Calculated properties

According to DD-r2SCANH, Mg5CdZn2O8 (space group P4/mmm) (at 5 GPa) has a theoretical minimum direct energy gap of 5.669 eV. According to DFT (r2SCAN), Hf2NbN (space group Cmmm) has a ΔEf of -0.9 eV atom⁻¹. According to WC, Sc4CSe3 (space group Cmmm) has an electronic DOS in a window of about ±0.2 eV centered on the Fermi energy of 0.367 states/eV per atom. According to MS1, Pt2CuIn (space group P4/mmm) has a ΔEf of -0.4 eV atom⁻¹. At the hybrid DFT (HSE06) level, NiAs-type AlP (space group P63/mmc) (at 8 GPa) (remark: without LO-TO splitting) shows a highest phonon wavenumber at q = 0 (without LO–TO splitting) of 493 1/cm. At the DFT-PBEsol level, In3Al3Sb2As4 (space group P3m1) (at 1 GPa) shows a theoretical bandgap energy of 0.2 eV. At the HISS level, rosiaite-type MnSb2O6 shows a volume per atom of 12 Å3/atom. In experiments on it, the volume is 12.16 Å³/atom (298 K, diffraction). According to DFT-PBEsol, ordered AlP0.6As0.4 (space group R3m) (biaxial ε∥ = -2.4%, (0001) plane) has a total energy per atom referenced to zero strain of 14.19 meV atom⁻¹ and an average in-plane stress (tensile positive) of -4.497 GPa. According to PBEsol+D3(BJ), KAuO2 (space group C2/m) has a volume per atom of 16 Å3/atom. As measured, KAuO2 (Pmmm) has a volume of 15.75 Å³/atom (diffraction). According to hybrid DFT (HSE06), ScNbO4 (space group I41/amd) has a ΔEf of -3.1 eV atom⁻¹. At the DFT-PBEsol level, wurtzite BeO (-0.75% [0001] uniaxial strain) shows a lowest optical-branch frequency at the BZ center (negative for an imaginary mode) of 325.7 1/cm, an average κL at 300 K of 376.9 W m-1 K-1, a lattice thermal conductivity perpendicular to the c axis at 300 K of 375.9 W m-1 K-1, a lattice thermal conductivity κL along c at 300 K of 379.1 W m-1 K-1 and an isotopically pure lattice thermal conductivity κ_pure at 300 K, averaged over x, y and z of 384.8 W m-1 K-1. Experiment gives unstrained BeO (P63mc) a thermal conductivity of 2.1 W/(cm K), or 210 W/(m K) (ceramic, 98% BeO). Experiment gives unstrained BeO (beryllia, P63mc) a thermal conductivity of 260 W/(m K) (298 K). Experiment gives unstrained BeO (bromellite, P63mc) a thermal conductivity of 370 W/(m K) (in the basal plane). According to LDA (VWN), LaRu2Ge2 (space group I4/mmm) has an electronic DOS in a window of about ±0.2 eV centered on the Fermi energy of 0.466 states/eV per atom.